{"compound": "PtPdSi2", "space_group": "Pmc21", "method": "PBEsol", "near-Fermi-level density of states (DOS, window half-width ≈ 0.2 eV) [states/eV per atom]": 0.241}
{"compound": "willemite-II Si3N4", "method": "PBE", "remark": "doubtful", "hole effective mass (harmonic mean over directions) [m_e]": 1.356}
{"compound": "Pd7Ga3", "space_group": "C2/m", "method": "r²SCAN", "volume per atom [Å^3/atom]": 14.7}
{"compound": "ordered AgScTe0.5Se1.5", "space_group": "Fmm2", "method": "PBEsol", "min. optical phonon freq. at Γ (imag. as negative) [cm-1]": 10.72}
{"compound": "ordered Ge0.25Si0.75", "space_group": "P-4m2", "method": "GFN1-xTB (tight binding)", "volume per atom [Å^3/atom]": 22.6}
{"compound": "BrF3", "space_group": "Cmc21", "system": "+2% uniaxial strain along [001]", "method": "rev-vdW-DF2", "calculated E_g [eV]": 2.05}
{"compound": "elpasolite Rb2KFeF6", "method": "PBE+U", "net spin moment [μ_B/atom]": 0.50}
{"compound": "Na6AsPO8", "space_group": "P23", "method": "SevenNet-0 (machine-learned potential)", "min. optical phonon freq. at Γ (imag. as negative) [cm-1]": -43.06}
{"compound": "ScN", "space_group": "P63mc", "system": "on the lattice of InN", "method": "MACE-MPA-0+D3(BJ) (machine-learned potential)", "bulk modulus B [GPa]": 72, "experiment": "ScN (Fm-3m): bulk modulus = 221 GPa (powder, synchrotron XRD in a diamond anvil cell to 53.9 GPa)"}
{"compound": "ScInGaN3", "space_group": "C2/c", "method": "PBE", "D_calc [g cm⁻³]": 6.529, "average distance from each atom to its closest neighbor [angstrom]": 2.185, "unit-cell edge length a [angstrom]": 5.454, "b-axis lattice constant [angstrom]": 9.690, "length of lattice vector c [angstrom]": 5.492, "conventional unit-cell parameter β [degrees]": 107.9}
{"compound": "Hg2SeTe", "space_group": "R3m", "method": "MACE-MPA-0 (machine-learned potential)", "volume per atom [Å^3/atom]": 34.1}
{"compound": "GeSi2N4", "space_group": "Pm", "system": "+2.4% biaxial strain in the (001) plane", "method": "PBEsol", "electron effective mass m* [m_e]": 0.39}
{"compound": "In2GaAlSe6", "space_group": "Cm", "method": "PBE", "mean radius of the first coordination shell around the selenium site [angstrom]": 2.679}
{"compound": "NaAgCl2", "space_group": "P3m1", "method": "PBE", "remark": "without LO-TO splitting", "highest Γ-point phonon frequency [cm-1]": 212}
{"compound": "ordered Ge0.25Si0.75O2", "space_group": "Immm", "system": "+3% biaxial strain in the (010) plane, other dimensions held", "method": "r²SCAN", "electron effective mass m* [m_e]": 0.38}
{"compound": "NbTi3C2Si2", "space_group": "Pmm2", "system": "-0.5% biaxial strain in the (010) plane", "method": "optB88-vdW", "volume per atom [Å^3/atom]": 13.9}
{"compound": "ordered Sc0.75Al0.25N", "space_group": "R-3m", "method": "HSE06+D3(BJ)", "calculated direct band gap [eV]": 2.665}
{"compound": "ordered LiTa0.5Nb0.5O3", "space_group": "R3", "system": "+1.5% biaxial strain in the (0001) plane, other dimensions held", "method": "HSE06@PBE", "calculated direct band gap [eV]": 5.415}
{"compound": "CsRb3Fe2O5", "space_group": "C2/c", "method": "r²SCAN", "largest local magnetic moment (spin contribution) [Bohr magnetons]": 3.840}
{"compound": "ordered ZnSe0.25Te0.75", "space_group": "P-4m2", "method": "r²SCAN", "hole effective mass (harmonic mean over directions) [m_e]": 0.247}
{"compound": "ordered Cd0.5Hg0.5Te", "space_group": "P3m1", "system": "+3.6% shear strain between [11-20] and [1-100]", "method": "PBE", "average distance from each atom to its closest neighbor [angstrom]": 2.867, "shortest Hg–neighbor distance in the first coordination shell [angstrom]": 2.868, "longest Hg–X distance (X = first-shell neighbor) [angstrom]": 2.888}
{"compound": "CuPt-ordered In0.5Ga0.5Sb", "system": "at 4 GPa", "method": "LDA", "min. optical phonon freq. at Γ (imag. as negative) [cm-1]": 28.08}
{"compound": "CuAu-type Ga0.5In0.5As", "system": "+0.5% biaxial strain in the (001) plane", "method": "PBEsol", "volume per atom [Å^3/atom]": 25.5}
{"compound": "TiSiO4", "space_group": "F-43m", "method": "LDA+U", "remark": "doubtful", "hole effective mass (harmonic mean over directions) [m_e]": 1.614}